GeSi5 [Cm], +2.4% biaxial strain in the (001) plane, other dimensions held / PBEsol / computed band-gap energy 0.4 eV
GaAlAs2 [P3m1], at 2 GPa / GW (G₀W₀@PBE) / computed band-gap energy 1.7 eV
ZrSnS2Se2 [C2] / GW (G₀W₀@PBE) / computed band-gap energy 2.2 eV
ordered Si0.5Ge2.5C [P3m1] / rev-vdW-DF2 / computed band-gap energy 0.0 eV
GaVC2 [P3m1], +3.6% biaxial strain in the (0001) plane, other dimensions held / r2SCAN / computed band-gap energy 0.0 eV
InGaPAs [P3m1] / PBE (remark: doubtful: the gap is so narrow that the bands may be crossed or inverted) / computed band-gap energy 0.1 eV
BaSrZrSnO6 [F-43m] / r²SCAN+rVV10 / computed band-gap energy 5.1 eV
cubic BaTiO3 [Pm-3m] / HSE06 / computed band-gap energy 3.1 eV; vs measured: band gap = 3.41 eV (thermal gap from high-temperature equilibrium conductivity (above 600 C), conductivity minimum vs PO2)
FeB-type LaSi [Pnma], at 1 GPa / PBEsol / computed band-gap energy 0.0 eV; vs measured: LaSi (Pnma) at ambient pressure: band gap = 0 eV (a metal, no gap)
HfO2 [Pca2_1], +2% biaxial strain in the (001) plane, other dimensions held / PBEsol / computed band-gap energy 4.3 eV; vs measured: unstrained HfO2 (amorphous): band gap = 5.7 eV (electron energy loss spectroscopy)
Pb2Sn2SeSTe2 [Pm], -1% biaxial strain in the (001) plane / LAK / computed band-gap energy 0.5 eV
ordered Hf0.25Zr0.75O2 [P-4m2] / GW (G₀W₀@PBEsol) / computed band-gap energy 5.8 eV
Rb2LiBiCl6 [P4/mmm] / GW (G₀W₀@PBE) / computed band-gap energy 2.7 eV
RbI [Pm-3m], on the lattice of CsI / MS2 / computed band-gap energy 3.9 eV; vs measured: unstrained RbI (rocksalt, Fm-3m): band gap = 6.1 eV
NiAgCu4Al2 [R3m], +0.8% uniaxial strain along [11-20] / PBEsol / computed band-gap energy 0.0 eV
In2Ge2O5 [P-3m1], on the lattice of Sc2Ge2O5 / vdW-DF-cx / computed band-gap energy 0.5 eV
WAs2 [C2/m], on the lattice of NbAs2 / HSE06 / computed band-gap energy 0.0 eV
β-Si3N4, started as P63 / PBE0 / computed band-gap energy 6.5 eV; vs measured: Si3N4 (amorphous): band gap = 5.0 eV (stoichiometric)
SbNbC2, atomically thin sheet, +1.2% uniaxial strain in its plane, at right angles to a shortest lattice vector / PBE+SOC / computed band-gap energy 0.7 eV
GeO2 [C2] / PBE / computed band-gap energy 3.5 eV; vs measured: GeO2 (rutile, P42/mnm): band gap = 4.68 eV
wurtzite AlSb [P63mc] / GW (G₀W₀@PBEsol) / computed band-gap energy 1.7 eV; vs measured: AlSb (F-43m): band gap = 1.58 eV (indirect)
Cu2OSe [P-4m2], +2.25% shear strain between [100] and [001] / PBE / computed band-gap energy 0.0 eV
TiO2-II / r²SCANh / computed band-gap energy 3.9 eV; vs measured: TiO2 (Pbcn): band gap = 3.18 eV (powder, nanostructure, valence-loss EELS and UV-VIS diffuse reflectance)
Sn2CGe [Pm], at 6 GPa / PW91 / computed band-gap energy 0.0 eV